* WMo3S8 (P63/mmc): PBE+D3(BJ) theoretical band gap 0.8 eV
* MgSiP2 (Pna21): GLLB-SC theoretical band gap 3.1 eV [experiment: MgSiP2 (chalcopyrite, I-42d): band gap 2.03 eV]
* MnF2 (P42/mnm), on the lattice of NiF2: WC theoretical band gap 1.9 eV [experiment: unstrained MnF2 (rutile, P42/mnm): band gap 9.0 eV]
* AlCrNbC (P-6m2), +1.6% isotropic strain within the (11-20) plane: r2SCAN theoretical band gap 0.0 eV
* BaCdAs2O7 (P-1), +3% biaxial strain in the (001) plane: HSE06@PBE theoretical band gap 4.3 eV
* B1 ZnO: GW (G0W0@PBE) theoretical band gap 2.3 eV [experiment: ZnO (phase not stated): band gap 3.4 eV (bulk, experimental value)]
* orthorhombic SiS2 (Ibam): GW (G0W0@LDA) theoretical band gap 4.3 eV
* ordered Ba0.5Sr0.5ZrO3 (Pmm2), under uniaxial strain of -3% in the [100] direction: PBEsol theoretical band gap 3.3 eV
* SnPd (R-3m): PBEsol theoretical band gap 0.0 eV [experiment: SnPd (B31, Pnma): band gap 0 eV (a metal, no gap)]
* Al2O3 (R-3), -4.5% biaxial strain in the (0001) plane: HSE06 theoretical band gap 8.3 eV [experiment: unstrained Al2O3 (phase not stated): band gap 9.0 eV (bulk)]
* ZrRbCsCl6 (F-43m): HSE06 theoretical band gap 5.0 eV
* Ga2In2NAs3 (Pm), +0.5% isotropic strain within the (100) plane: PBEsol theoretical band gap 0.0 eV
* Sc2InAlO6 (R3), R3 order with 46% unlike pairs: r2SCAN0 theoretical band gap 6.2 eV
* SiO2 (P6322), +1.2% isotropic strain within the (0001) plane: PBE theoretical band gap 5.4 eV [experiment: unstrained SiO2 (phase not stated): band gap 8.6 eV (bulk)]
* cubic TiSrO3: HSE06 theoretical band gap 3.1 eV [experiment: band gap 3.2 eV (powder, photoelectrochemical photocurrent spectrum)]
* CsLiSO (P3m1), on the lattice of RbLiSO: HSE06@PBE theoretical band gap 2.2 eV
* Al2InN3 (Cm): HSE06@PBE theoretical band gap 2.8 eV
* MnCrB8 (P2/m): WC theoretical band gap 0.0 eV
* ordered GeS0.25Se0.75 (Pm), at a pressure of 6 GPa: PBE theoretical band gap 0.2 eV [experiment: GeS0.25Se0.75 (alloy, Pnma): band gap 1.27 eV (nanostructure, diffuse reflectance)]
* MgCdZnO3 (P3m1), -3% biaxial strain in the (0001) plane: GW (G0W0@PBE) theoretical band gap 2.4 eV
* ordered K0.5Rb0.5AuO2 (Amm2): PBEsol theoretical band gap 1.4 eV
* Pd4S5F3 (Imm2), at a pressure of 3 GPa: PBEsol theoretical band gap 0.0 eV
* ordered ReSe1.5S0.5, free-standing 2D crystal, -1.5% in-plane biaxial strain: PBEsol theoretical band gap 1.3 eV
* Zn2SeTe (P3m1): PBEsol0 theoretical band gap 2.1 eV [experiment: ZnSe0.5Te0.5 (alloy, F-43m): band gap 2.3 eV]